| Formula | Symmetry | Case | Theory | Remark | Result | measured |
|---|---|---|---|---|---|---|
| B20 CoSi | P213 | -1% biaxial strain in the (001) plane | DFT-PBE | - | lowest optical phonon at the zone centre (negative if imaginary) 193.6 cm⁻¹ | - |
| Ca3PCl3 | Pm-3m | - | GW (G0W0 from PBE) | - | calculated band gap 3.4 eV | - |
| BaSrZr2O6 | P4/mmm | -4.5% biaxial strain in the (001) plane | DFT (LDA) | doubtful | hole mass (harmonic mean over directions) 1.171 m_e | - |
| antifluorite dimagnesium plumbide | - | - | vdW-DF-cx | - | volume 27 Å³ per atom | volume 26.38 Å³/atom (293 K, diffraction) |